DFT results

Compound & Symmetry & Case & experiment & Method & Remark & Result \\
\hline
WV3O8 & Pmmm & +6.75% shear strain between [010] and [001] & - & GGA-PBE & - & near-Fermi-level density of states (DOS, window half-width ≈ 0.4 eV) 0.514 states/eV per atom; DOS spin polarization near EF 72.15 %; largest atomic spin magnetic moment 1.562 μB; elastic strain energy 7.628 meV atom⁻¹; τ 3.526 GPa \\
Cs2TlMnF6 & Fm-3m & - & - & vdW-DF-C09 & - & average volume per atom 18 Å3/atom \\
Cr7SbO12 & Cm & - & - & PBE+U & - & average volume per atom 11 Å3/atom \\
manganese thiogallate & - & 2D form & - & GGA-PBE & - & near-Fermi-level density of states (DOS, window half-width ≈ 0.2 eV) 0.284 states/eV per atom; DOS spin polarization near EF 15.56 %; largest atomic spin magnetic moment 3.883 μB \\
ReSSe & R3m & - & - & r²SCAN+rVV10 & doubtful: it relaxed to a cell whose proportions differ from the given one's by over 8% & average volume per atom 20 Å3/atom \\
MnZn & Pm-3m & - & Mn0.50Zn0.50 (alloy, β1, CsCl type, Pm-3m): ordered moment = 3.4 μB (for Mn, canted, total Mn moment, neutron diffraction) & GGA-PBEsol & - & near-Fermi-level density of states (DOS, window half-width ≈ 0.2 eV) 0.511 states/eV per atom; average electron speed at the Fermi level 3.078 10⁵ m/s; DOS spin polarization near EF -49.76 %; largest atomic spin magnetic moment 2.798 μB \\
ordered Ba0.5Sr0.5Hf0.5Ti0.5O3 & Pmm2 & - & - & r²SCAN & doubtful & hole effective mass (harmonic mean over directions) 1.294 m_e \\
MnNiF4 & Cmmm & -0.8% uniaxial strain along [100] & - & PBE+U & - & magnetic moment per atom 0.5 μB per atom \\
Li2La2Si3O10 & I4/mmm & - & - & PBE0 & - & calculated band-gap energy 5.0 eV \\
Y3InN4 & Pm-3m & - & - & GGA-PBEsol & - & mass density 6.503 g/cc; average nearest-neighbour interatomic distance 2.408 Å; cell parameter a 4.816 Å; average Y-site bond length (6 nearest neighbors) 2.408 Å \\
Al4As3Sb & Pmm2 & -2.4% biaxial strain in the (100) plane, other dimensions held & - & GFN1-xTB (tight binding) & without LO-TO splitting & maximum zone-center phonon frequency (no LO-TO splitting) 397 1/cm \\
8H-silicon carbide & - & +1.6% uniaxial strain along [1-100], other dimensions held & unstrained SiC (phase not stated): electron mass = 0.6 m_e (mean value) & GGA-PBE & - & CBM effective mass 0.39 m_e \\
BaAl4 & I4/mmm & +1.5% biaxial strain in the (001) plane & - & LDA & - & average volume per atom 23 Å3/atom \\
YNbPtZn & Pm & +0.5% biaxial strain in the (001) plane & - & GGA-PBE & - & longest Nb bond length in the first coordination shell 3.430 Å; out-of-plane strain ε⊥ for the (001) orientation -0.556 % \\
ordered Cd0.25Zn0.75S & P3m1 & +6.75% shear strain between [0001] and [11-20] & - & GLLB-SC & - & CBM effective mass 0.19 m_e \\
Ni4Cu3In7 & P3m1 & - & - & GGA-PBEsol & doubtful & cell parameter a 3.490 Å; c-axis lattice parameter 25.21 Å; mass density 7.678 g/cc; average nearest-neighbour interatomic distance 2.647 Å; shortest In–X distance (X in the first shell) 2.566 Å; longest In bond length in the first coordination shell 3.490 Å \\
PbHfO3 & I4/m & - & PbHfO3 (Pbam): volume = 14.12 Å³/atom (diffraction) & GGA-PBE & - & average volume per atom 18 Å3/atom \\
Ni5BiAs & Fd-3m & - & - & GGA-PBE & - & magnetic moment per atom 0.0 μB per atom \\
GaAlPSb & P3m1 & - & - & GGA-PBEsol & - & K0 62 GPa \\
NaBiSSe & I4_1md & -1% biaxial strain in the (110) plane & - & HSE06@PBE & - & calculated minimum direct band gap 1.151 eV \\
W2Mo2S7Se & P3m1 & -2% biaxial strain in the (0001) plane & - & GFN1-xTB (tight binding) & doubtful: it relaxed to a cell whose proportions differ from the given one's by over 8% & hole effective mass (harmonic mean over directions) 1.208 m_e; elastic strain energy 9.424 meV atom⁻¹; ⟨σ∥⟩ (tension positive) -4.480 GPa \\
ordered In0.2Ga0.6Al0.2N & Cm & +2% uniaxial strain along [100] & - & GGA-PBE & - & longest N bond length in the first coordination shell 2.190 Å; mean strain normal to the load axis -0.387 % \\
ZrWN2 & P-6m2 & - & - & SevenNet-0 (machine-learned potential) & - & formation energy from the elements -0.9 eV per atom \\
Na3GdBr6 & R3 & +1.5% uniaxial strain along [0001] & - & HSEsol & - & largest atomic spin magnetic moment 6.870 μB \\
GeSi2N4 & P21/m & +0.5% uniaxial strain along [001] & - & GFN1-xTB (tight binding) & - & average volume per atom 12 Å3/atom \\
Au2In6Sn & P-3m1 & -1.2% biaxial strain in the (0001) plane & - & SevenNet-0 (machine-learned potential) & - & average volume per atom 27 Å3/atom \\
InLi7O4 & C2/m & - & - & MACE-MPA-0 (machine-learned potential) & - & formation energy from the elements -1.5 eV per atom \\
TaNbN2 & Imm2 & - & - & PET-MAD-S 1.6 (machine-learned potential) & - & K0 292 GPa \\
MoVS4 & P-3m1 & -1% uniaxial strain along [1-100] & - & GGA-PBE & - & magnetic moment per atom 0.1 μB per atom \\
2H-Si0.5Ge0.5 & - & -4.5% uniaxial strain along [11-20], other dimensions held & - & GFN1-xTB (tight binding) & - & elastic strain energy 21.69 meV atom⁻¹; stress along the uniaxial loading direction (positive for tension) -6.982 GPa \\
ordered Ge1.5Si1.5N4 & C2 & +3% biaxial strain in the (001) plane, other dimensions held & - & GGA-PBEsol & - & elastic strain energy 30.38 meV atom⁻¹; ⟨σ∥⟩ (tension positive) 14.88 GPa \\
ordered Cs0.5Rb0.5Cl0.5I0.5 & P4mm & -2.4% biaxial strain in the (001) plane & - & LDA & doubtful & hole effective mass (harmonic mean over directions) 1.103 m_e \\